3R-NbS₂, nanosheet, 4-layer slab | PBEsol | work function: 6.27 eV
rock-salt AlAs (space group Fm-3m) | LDA | mean atomic volume: 17.8 Å3/atom; vs measured: AlAs (F-43m): volume = 22.67 Å³/atom (diffraction)